DFT (r2SCAN) predicts that Au₅Pd in P4/mmm, No. 123 (remark: without LO-TO splitting) has a highest Γ-point phonon frequency of 176 1/cm.
hybrid DFT (HSE06) predicts that Ba2Te2SeS in P1 (+1.2% biaxial strain in the (001) plane) (remark: without LO-TO splitting) has a highest Γ-point phonon frequency of 314 1/cm.
DFT-PBEsol predicts that BaRh₃Al₂ in P6/mmm, No. 191 (remark: without LO-TO splitting) has a highest Γ-point phonon frequency of 376 1/cm.
MACE-MPA-0+D3(BJ) (machine-learned potential) predicts that orthorhombic copper metagermanate (+1% biaxial (001) strain at constant perpendicular cell length) (remark: not the ground state; without LO-TO splitting) has a highest Γ-point phonon frequency of 705 1/cm. Experiment gives unstrained CuGeO3 (orthorhombic, non-dimerized, Pmma) a highest zone-centre phonon of 890.9 cm⁻¹ (single crystal, inelastic neutron scattering).
DFT-PBEsol gives K₄HClBr₂ in P2/m, No. 10 ((001)-plane biaxial strain: +0.75%) (remark: without LO-TO splitting) a highest Γ-point phonon frequency of 465 1/cm.
DFT (r2SCAN) gives PtCuAl₂ in I4/mmm, No. 139 (remark: without LO-TO splitting) a highest Γ-point phonon frequency of 302 1/cm.
PET-OMat-S (machine-learned potential) predicts that Ti₂Pd₂NiCuZn₂ in P4̄m2, No. 115 (remark: without LO-TO splitting) has a highest Γ-point phonon frequency of 237 1/cm.
DFT (r2SCAN) gives TaCo₂Ni in P4/mmm, No. 123 (remark: without LO-TO splitting) a highest Γ-point phonon frequency of 277 1/cm.
rVV10 gives Pt5Se6Te4 in P3m1 (remark: without LO-TO splitting) a highest Γ-point phonon frequency of 189 1/cm.
PET-OMAD-S (machine-learned potential) predicts that WGe2 in I4/mmm (+0.75% uniaxial strain along [100]) (remark: without LO-TO splitting) has a highest Γ-point phonon frequency of 259 1/cm.
DFT (r2SCAN) gives In₃GaP₃As in Pm, No. 6 (pressurized to 4 GPa) (remark: without LO-TO splitting) a highest Γ-point phonon frequency of 372 1/cm.
SevenNet-0 (machine-learned potential) predicts that Sc2Se3 in Pnma (+1.5% biaxial strain in the (001) plane) (remark: without LO-TO splitting) has a highest Γ-point phonon frequency of 242 1/cm.
DFT-PBEsol gives SrLaSi4 in I-4m2 (remark: without LO-TO splitting) a highest Γ-point phonon frequency of 454 1/cm.
hybrid DFT (HSE06) predicts that BaAuZn2Si in I4mm (remark: without LO-TO splitting) has a highest Γ-point phonon frequency of 264 1/cm.
HISS+SOC gives AgHg₂GaS₄ in I4̄2m, No. 121 ((001)-plane biaxial strain: +1%) (remark: without LO-TO splitting) a highest Γ-point phonon frequency of 351 1/cm.
DFT-PBEsol gives Ag₂SnSTe₂ in Cmc2₁, No. 36 (remark: without LO-TO splitting) a highest Γ-point phonon frequency of 273 1/cm.